Calculated properties

Task: estimate the DFT-r2SCAN result for Bi substituting for Ge in Si2CGe (P3m1, no. 156) (1 in 9).
Answer: density of states within about 0.4 eV of the Fermi level 0.234 states/eV per atom

Task: estimate the DFT-r2SCAN result for Se substituting for As in cubic BAs (F-43m) (1 in 16) (remark: doubtful: it includes the strain energy of another functional's geometry).
Answer: substitution energy 2.02 eV

Task: estimate the DFT (LDA) result for a sheet of gamma-InSe (R3m) (1 layer).
Answer: electron affinity 4.52 eV
When InSe (layered, R3m) is measured, the electron affinity is 4.45 eV (few layers).

Q: What does DFT (LDA) give for CdZnMg4O6 (Pm, no. 6)?
A: The calculated widest gap near the Fermi level is 2.461 eV and the calculated gap between filled and empty levels is 2.461 eV.

Q: What does DFT (LDA) give for the (100) ZrCo2Si2 surface (I4/mmm, no. 139) (3.7 Å film)?
A: The work function is 4.88 eV.

Q: What does DFT-PBE give for the (110) surface of Ba2ZnMoO6 (Fm-3m) (8.7 Å film)?
A: The surface energy is 0.71 J/m2.

Task: estimate the PET-MAD-S 1.6 (machine-learned potential) result for Ga4Al2P3As3 (P1, no. 1).
Answer: formation energy -0.53 eV/atom

Task: estimate the PET-MAD-S 1.6 (machine-learned potential) result for NbZr2CN2 (Cm, no. 8).
Answer: volume 12.8 Å³/atom

Q: What does DFT-HSE06 give for ordered KTa0.5Nb0.5O3 (P4/mmm, no. 123)?
A: The calculated widest gap near the Fermi level is 2.808 eV and the calculated gap between filled and empty levels is 2.808 eV.
In experiments on KTa0.5Nb0.5O3 (alloy), the band gap is 3.6 eV.

Q: What does DFT-PBEsol give for O substituting for N in molybdenum mononitride (P63/mmc, no. 194) (25% O)?
A: The density of states within about 0.4 eV of the Fermi level is 0.593 states/eV per atom.

Task: estimate the r²SCAN+D3(BJ) result for Cd substituting for Al (next to 1 Al and 3 S) in a sheet of ordered AlSe0.5S0.5 (7.14% Cd) (remark: doubtful).
Answer: electron affinity 5.59 eV

Task: estimate the DFT-HSE06 result for a thin film exposing the (100) face of ordered Hf0.5Ti0.5O2 (about 8 Å thick).
Answer: calculated smallest direct gap 4.956 eV

Task: estimate the DFT-PBE result for the neutral Na vacancy (11-fold site) in Na3BN2 (P21/c, no. 14) (24-atom cell).
Answer: mean outward shift of the defect site's first shell of neighbours 0.052 Å and largest shift of a host atom 0.477 Å

Q: What does GFN1-xTB (tight binding) give for ordered Si0.75Ge0.25 (P-4m2, no. 115)?
A: The volume is 22.5 Å³/atom.

Q: What does DFT-PBEsol give for O substituting for N (site 4 of 6) in Al3Sc2GaN6 (Amm2, no. 38) (1 in 12)?
A: The substitution energy is -1.59 eV.

Task: estimate the DFT-HSE06 result for the (100) theta-alumina surface (C2/m, no. 12) (11.6 Å film).
Answer: calculated smallest direct gap 6.107 eV
Measurements on bulk Al2O3 (α, R-3c) find a band gap of 8.8 eV (300 K).